Calculated properties

Calculations on Fe2PuSi2 [I4/mmm] with DFT (LDA) (remark: not the ground state) yield a formation energy of -0.62 eV/atom. Calculations on BiCa2I [R-3m] with DFT-r2SCAN yield a formation energy of -1.42 eV/atom. With r2SCAN+D3(BJ), we obtain for 4Hc-tantalum diselenide a formation energy of -0.94 eV/atom. With DFT-r2SCAN, we obtain for AgScCs2Br6 [Fm-3m] a formation energy of -1.87 eV/atom. With BEEF-vdW, we obtain for Pd5NiSi6 [C2/m] (remark: doubtful: it includes the strain energy of another functional's geometry) a formation energy of -0.18 eV/atom. With r2SCAN+rVV10, we obtain for MoWO4 [Amm2] a formation energy of -2.09 eV/atom. With PET-OMat-S (machine-learned potential), we obtain for AlPd6Ta [P4/mmm] a formation energy of -0.60 eV/atom. With BEEF-vdW, we obtain for In2AlCu3Y3 [Amm2] (ordering with Amm2 symmetry, 33% of pairs unlike) (remark: doubtful: it includes the strain energy of another functional's geometry) a formation energy of -0.42 eV/atom. With DFT-PBEsol, we obtain for Hg2Mg5Ba [Immm] a formation energy of -0.30 eV/atom. With SCAN, we obtain for In2NP [Cm] (remark: doubtful: it includes the strain energy of another functional's geometry) a formation energy of -0.10 eV/atom. With DFT-PBEsol, we obtain for MgHg4S2Se3 [Imm2] a formation energy of -0.38 eV/atom. With DFT-r2SCAN, we obtain for Pb3Rh4HfLa2 [P-4m2] a formation energy of -0.57 eV/atom. Calculations on Cr8Ta [I4/mmm] with PET-OMat-S (machine-learned potential) yield a formation energy of 0.04 eV/atom. Calculations on PbZrO3 [Amm2] with DFT-PBEsol yield a formation energy of -2.54 eV/atom. With SCAN+rVV10, we obtain for Be3Mg3SeTe5 [P3m1] a formation energy of -0.70 eV/atom. With DFT-r2SCAN, we obtain for Pd3Ti [Pmmn] a formation energy of -0.63 eV/atom. In experiments on Pd3Ti (P63/mmc), the formation enthalpy is -260 kJ/mol. Calculations on In4NSb3 [I222] with DFT-PBEsol yield a formation energy of 0.22 eV/atom. Calculations on Sn3Mn3Se2Te4 [P3m1] with DFT-HSE06 (remark: doubtful: it includes the strain energy of another functional's geometry) yield a formation energy of -0.37 eV/atom. With DFT-PBEsol, we obtain for Sn2LuLa2 [Immm] a formation energy of -0.70 eV/atom. With DFT-r2SCAN, we obtain for AgNaIn2Te4 [I-4] a formation energy of -0.55 eV/atom. Calculations on Mg3Co2 [P-3m1] with DFT-PBEsol yield a formation energy of 0.29 eV/atom. With DFT-r2SCAN, we obtain for AlGaN2 [P3m1] (P3m1 order with 38% unlike pairs) a formation energy of -1.18 eV/atom. With DFT (LDA), we obtain for HgPb3Se4 [P4/mmm] a formation energy of -0.41 eV/atom. With rev-vdW-DF2, we obtain for Sn2TiS2Te2Se2 [C2/m] a formation energy of -0.51 eV/atom. Calculations on Ca2RuPdZn [Imm2] with optPBE-vdW (remark: doubtful: it includes the strain energy of another functional's geometry) yield a formation energy of -0.35 eV/atom. Calculations on PdCoNi2Ge2 [P-6m2] with MS-B86bl yield a formation energy of -0.21 eV/atom. Calculations on NiScC2 [P4/nmm] with DFT-r2SCAN yield a formation energy of -0.44 eV/atom. With MACE-MPA-0 (machine-learned potential), we obtain for Pt2Ta2SiGe [Pm] a formation energy of -0.43 eV/atom. Calculations on FeRhSr2Si2 [P-4m2] with SevenNet-0 (machine-learned potential) (remark: doubtful: it relaxed to a cell whose proportions differ from the given one's by over 8%) yield a formation energy of -0.58 eV/atom. Calculations on BePb3S4 [P4/mmm] with DFT-HSE06 (remark: doubtful: it includes the strain energy of another functional's geometry) yield a formation energy of -0.39 eV/atom. Calculations on CuMoTi2 [Fm-3m] with AM05 (remark: doubtful: it includes the strain energy of another functional's geometry) yield a formation energy of -0.12 eV/atom. With vdW-DF, we obtain for LaSO [Cmce] a formation energy of -2.91 eV/atom.